First-principles data

CsBaSb4 [No. 6] / PET-OMat-S (machine-learned potential) / volume per atom 41.4 A^3/atom
TaWN2 [No. 25], under biaxial strain of +1% in the (010) plane / MACE-MPA-0 (machine-learned potential) / volume per atom 10.4 A^3/atom
InGaO3 [No. 148] / PET-OMat-S (machine-learned potential) / volume per atom 11.6 A^3/atom [experiment: InGaO3 (P63/mmc): volume = 11.42 Å³/atom (diffraction)]
NiTlOF3 [No. 4] / PBE+U / volume per atom 13.6 A^3/atom
Sc2AlN3 [No. 71] / PET-OMAD-S (machine-learned potential) / volume per atom 10.3 A^3/atom
BaAu4P2 [No. 166] / DFT (PBE) / volume per atom 21.5 A^3/atom
In [I4/mmm], at 2 GPa / RPBE / volume per atom 26.8 A^3/atom [experiment: In (I4/mmm) at ambient pressure: volume = 26.02 Å³/atom (diffraction)]
gallium orthovanadate (GaVO4) [No. 65] / PW91 / volume per atom 10.3 A^3/atom
hcp Ag [P63/mmc] / DFT (PBE) / volume per atom 17.9 A^3/atom [experiment: volume = 17.81 Å³/atom (diffraction)]
Ga4Se3S [No. 156] / SevenNet-0+D3(BJ) (machine-learned potential) / volume per atom 23.9 A^3/atom
orthorhombic tridymite (SiO2) [C2221], +2% biaxial strain in the (001) plane / non-SCC DFTB (tight binding) / volume per atom 14.5 A^3/atom [experiment: unstrained SiO2 (C2221): volume = 15.08 Å³/atom (diffraction)]
Ag3Pt [No. 221], under biaxial strain of +1.5% in the (001) plane / DFT (PBEsol) / volume per atom 16.2 A^3/atom